Calculations on monoclinic Al2 Ge2 O7 (C2/c) with HSE06 yield a calculated smallest direct gap of 5.61 eV, a calculated electronic band gap Eg with SOC included of 5.61 eV, a ρ_calc of 4.07 g/cc and a formation energy with respect to competing phases of 12 meV atom⁻¹. With B3LYP, we obtain for tetragonal Ge1 O2 (I4/m) a calculated smallest direct gap of 4.91 eV, a ρ_calc of 4.96 g/cc and a formation energy with respect to competing phases of 125 meV atom⁻¹. Experiment gives Ge1 O2 (phase not stated) a density of 4.228 g/cm³ (298 K). Experiment gives Ge1 O2 (rutile, P42/mnm) a band gap of 4.68 eV (10 K, optical absorption). With HSE06+D3, we obtain for rhombohedral Ge1 In1 Se1 (R-3m) a calculated smallest direct gap of 0.78 eV, a calculated electronic band gap Eg with SOC included of 0.76 eV, a ρ_calc of 5.61 g/cc and a formation energy with respect to competing phases of 13 meV atom⁻¹. With HSE06, we obtain for monoclinic Li5 S5 U1 (C2/m) a calculated smallest direct gap of 2.64 eV and a calculated electronic band gap Eg with SOC included of 2.25 eV. Calculations on AgBiS2 (P3121) with HSE06 yield a calculated smallest direct gap of 1.91 eV. With HSE06, we obtain for rhombohedral Ge1 Po1 (R3m) a calculated smallest direct gap of 0.62 eV. With HSE06, we obtain for Mg4GeS5 (R-3m) a calculated smallest direct gap of 2.65 eV. Calculations on monoclinic Ba1 F6 O2 Y2 (C2/m) with HSE06 yield a calculated smallest direct gap of 5.36 eV. Calculations on cubic Sb4 Th3 (I-43d) with HSE06 yield a calculated smallest direct gap of 0.58 eV. With HSE06, we obtain for rhombohedral Ag2 Sn2 Te3 (R-3m) a calculated smallest direct gap of 0.81 eV. With HSE06, we obtain for hexagonal O4 S1 V5 (P63/mmc) a calculated smallest direct gap of 2.89 eV. With HSE06, we obtain for tetragonal Ba1 F4 Sr1 (P4/mmm) a calculated smallest direct gap of 8.75 eV.